formula  symmetry  system  functional  remark  highest zone-center phonon [cm-1]  expt.
CdZnTe2  P-4m2  -1.2% biaxial strain in the (110) plane  r²SCAN  without LO-TO splitting  169  -
tetragonal Cs$_2$Ag$_2$TiS$_4$  P4$_2$/mcm  -  GGA-PBEsol  without LO-TO splitting  425  -
YAl3O6  R3  -2.4% uniaxial strain along [0001]  MACE-MPA-0 (machine-learned potential)  without LO-TO splitting  749  -
PrB6  Pm-3m  -  MACE-MPA-0 (machine-learned potential)  not the ground state; without LO-TO splitting  1245  -
NaInB2C2  P-3m1  -  PET-OMat-S (machine-learned potential)  without LO-TO splitting  887  -
tetragonal ordered Sc$_{0.25}$Ga$_{0.5}$Al$_{0.25}$N  P$\bar{4}$2m  -  GGA-PBEsol  without LO-TO splitting  692  -
rhombohedral zirconium carbide  R3m  -  MACE-MPA-0 (machine-learned potential)  without LO-TO splitting  519  -
ScAlBN3  P3m1  on the lattice of GaAlBN3  PET-OMAD-S (machine-learned potential)  without LO-TO splitting  1115  -
rhombohedral Hf$_2$Ti$_2$TaN$_5$  R3m  -  SevenNet-0 (machine-learned potential)  without LO-TO splitting  560  -
TaNbRu2  P4/mmm  -3.6% biaxial strain in the (001) plane, other dimensions held  GGA-PBE  without LO-TO splitting  223  -
dhcp lanthanum  P6$_3$/mmc  -  GGA-PBEsol  without LO-TO splitting  79  -
wurtzite lithium chloride  -  sheared by +4.5% between the [0001] and [11$\bar{2}$0] axes  PET-MAD-S 1.6 (machine-learned potential)  without LO-TO splitting  375  LiCl (Fm-3m): highest zone-centre phonon = 201 cm⁻¹ (film, far-infrared transmission)